DFT results

* Rb<sub>4</sub>CrPtF<sub>12</sub> [R-3m], using the K<sub>4</sub>CrPtF<sub>12</sub> cell parameters: GGA-PBE mean nearest-neighbour distance 2.144 Å, average distance from the Rb site to its 12 nearest neighbors 3.003 Å
* alpha-Li<sub>3</sub>Sb, at p = 1.5 GPa: r²SCAN calculated minimum direct band gap 2.329 eV [experiment: Li3Sb (Fm-3m): smallest direct gap = 3.1 eV (film, optical)]
* zincblende HgTe: Stillinger-Weber (force field) volume 33.7 Å^3/atom [experiment: volume = 33.50 Å³/atom (diffraction)]
* bcc Fe [Im-3m]: PET-OMat-S (machine-learned potential) bulk modulus B 123 GPa [experiment: bulk modulus = 160 GPa (approximate value)]